First-principles data

rev-vdW-DF2 run on ScInGaN₃ in P3̄m1, on the lattice of ScInAlN3 finished: calculated minimum direct band gap = 1.094 eV
r²SCAN run on ScInN2 in Cm finished: calculated minimum direct band gap = 1.912 eV
HSE06@PBE run on LiNO₃ in R3m finished: calculated minimum direct band gap = 4.608 eV
GW (G₀W₀@PBE) run on cubic PbTiO₃ in Pm3̄m, started as Pmmm finished: calculated minimum direct band gap = 2.838 eV
HSE06@PBE run on GaAl3O6 in R-3, on the lattice of InAl3O6 finished: calculated minimum direct band gap = 5.530 eV [observed: GaAl3O6 (alloy, R-3c): band gap 7.88 eV (film, XPS energy-loss onset)]
GW (G₀W₀@PBE) run on rock-salt PbSe in Fm3̄m, +1% biaxial strain in the (111) plane finished: calculated minimum direct band gap = 0.629 eV [observed: unstrained PbSe (rocksalt, Fm-3m): smallest direct gap 0.29 eV (300 K, direct)]
r²SCAN run on GaB₂N₂P in Cm finished: calculated minimum direct band gap = 1.434 eV
GW (G₀W₀@PBEsol) run on NaOH in R3m, +2.25% shear strain between [0001] and [11-20] finished: calculated minimum direct band gap = 6.362 eV